First-principles data

Formula & Symmetry & System & Method & Result & experimental value \\
\hline
GeTiO3 & R-3 & ε_biax = -2% in the (0001) plane & vdW-DF2 & hole mass (harmonic mean over directions) 0.762 m_e; energy relative to the unstrained cell 7.283 meV/atom; mean in-plane stress, positive in tension -4.218 GPa & - \\
Ga3Ru & P42/mnm & - & r²SCAN & hole mass (harmonic mean over directions) 0.296 m_e & - \\
MgSnTe2 & R-3m & at a pressure of 3 GPa & LDA & volume 27 Å³ per atom & - \\
In2Au & C2/m & - & PBEsol & volume 22 Å³ per atom & In2Au (Fm-3m): volume 22.91 Å³/atom (diffraction) \\
InGe2SbS5 & - & 2D slab & r²SCAN & hole mass (harmonic mean over directions) 0.680 m_e & - \\
Sr3GaNbO7 & I4mm & -1% biaxial strain in the (001) plane & PBEsol & strain normal to the (001) plane 1.270 % & - \\
Al2YLaO6 & P4/mmm & - & MACE-MPA-0 (machine-learned potential) & lowest optical phonon at the zone centre (negative if imaginary) -62.88 cm⁻¹ & - \\
BiIn3Ni8 & P-6m2 & - & RPBE & density of states within about 0.4 eV of the Fermi level 0.753 states/eV per atom & - \\